DFT results

| Crystal | Symmetry | Method | Energy of formation [eV per atom] | experimental value |
|---|---|---|---|---|
| CdBi2O2Se2 | P42/nmc | r2SCAN+rVV10 | -0.99 | - |
| SrNiSi | P63/mmc | DFT-r2SCAN | -0.42 | - |
| BaCd2WO6 | R3 | PBE0 | -1.96 | - |
| defect chalcopyrite CdAl2S4 | I-4 | HSEsol | -1.11 | - |
| RuRb2SF4 | P4/mmm | HSE06+D3 | -1.97 | - |
| IrLuTe | F-43m | DFT-PBE | -0.83 | - |
| bismuth telluride | Pnma | DFT-PBE | -0.19 | Bi2Te3 (R-3m): formation enthalpy -79.21 kJ/mol (powder, 298 K, EMF of concentration cells) |
| NaCsSe | P4/nmm | DFT-r2SCAN | -1.32 | - |
| LiGaS2 | I-42d | DFT-r2SCAN | -1.20 | - |
| Be4MoMg | F-43m | DFT-r2SCAN | 0.10 | - |
| KHg2InO4 | P2/m | DFT-r2SCAN | -1.07 | - |
| Zn3LaAs3 | P63/mmc | DFT-r2SCAN | -0.71 | - |
| V2ThO6 | C2/m | DFT-r2SCAN | -3.12 | - |
| Ti2Lu2O5Se2 | I4/mmm | DFT-r2SCAN | -3.06 | - |
| AgNaCs2Br6 | I4/mmm | HSEsol | -1.16 | - |
| Rb6OI2 | Fm-3m | r2SCAN+rVV10 | -1.06 | - |
| MnBa3O4 | P21 | r2SCAN+rVV10 | -2.56 | - |
| Sn2PtS6 | P-31m | DFT-r2SCAN | -0.51 | - |
| Co2Cs8S5Cl3 | Cm | r2SCAN+rVV10 | -1.42 | - |
| VFeTl2S4 | P4222 | DFT-r2SCAN | -0.75 | - |
| CaVO3 | Pnma | DFT-r2SCAN | -3.02 | - |
| MgTiWB6 | R3m | DFT-PBE | -0.57 | - |
| Ba2OSe | R-3m | r2SCAN+rVV10 | -2.49 | - |
| Mn2Os | Cmcm | DFT-r2SCAN | -0.01 | - |